Computed values

Crystal	Space group	Case	Functional	Remark	Result	measured
Ti3O5 (trititanium pentaoxide)	C2/m, monoclinic	-	r2SCAN	-	cell volume per atom 11.5 Å^3/atom	volume 10.93 Å³/atom (diffraction)
RbGd2CuSe4	Cmcm, orthorhombic	(001) face, RbCuSe termination above Se, from the bulk band edges	r2SCAN+rVV10	-	electron affinity (EA) 3.03 eV	-
NiPdSi2	P21/m	neutral Si vacancy, site 2e at 0.16 0.25 0.92, Si-rich	r2SCAN	-	energy of formation with atoms fixed at their unrelaxed positions 1.41 eV; Δμ_tot 0.0 Bohr magnetons	-
BaSeO4 (barium selenate)	Pnma, orthorhombic	(210) face, O termination above O and 2 O	r2SCAN	-	surface relaxation Δz of the outer O atoms (relative to the slab center, outward positive) 0.14 Å	-
Na3SbO4 (trisodium antimonate)	P2/c, monoclinic	(011) face, O termination above 2 Na, from the bulk band edges	HSE06	-	VBM depth below vacuum 6.02 eV	-
Ca2LuRuO6	P21/c, monoclinic	(010) face, O termination above O and Ca, from the bulk band edges	HSE06	-	electron affinity (EA) 4.31 eV	-
Cu2O	Cmcm	(021) surface, ending in half a plane of Cu over Cu and O	r2SCAN	-	occupied surface-state energy referenced to the valence band top 0.37 eV; unoccupied surface-state position below the conduction band edge 0.24 eV; isotropic surface stress f (tensile positive) 0.7 N/m	-
γ-calcium orthosilicate	Pnma, orthorhombic	arsenic-on-silicon substitution	r2SCAN with HSE06 band edges	-	charge-state transition level (+1/-1) referenced to the VBM 3.88 eV; charge-state transition level (+1/-1) under the CBM 2.05 eV	-
CdGeN2 (cadmium germanium nitride)	I-42d, tetragonal	(001) face, a half-occupied layer of N termination above CdGe	r2SCAN	-	occupied surface-state energy referenced to the valence band top 0.59 eV; unoccupied surface-state position below the conduction band edge 0.15 eV; isotropic surface stress f (tensile positive) 1.1 N/m	-
K3Na2SnP3	Cmce, orthorhombic	aluminum-on-tin substitution	r2SCAN+rVV10 with HSE06 band edges	further charges may be stable	charge-state transition level (0/-1) referenced to the VBM 0.82 eV; charge-state transition level (0/-1) under the CBM 1.00 eV	-
Ba2Sc2Si2O	I4/mmm, tetragonal	-	r2SCAN+rVV10	-	exfoliation energy per unit area 38.8 meV Å⁻²; per-atom exfoliation energy 109 meV/atom; ionization potential of the 2D sheet 1.93 eV; monolayer EA 1.88 eV	-
Y5Rh2In4	Pbam, orthorhombic	(010) face, In termination above Y	r2SCAN	-	workfunction 3.62 eV	-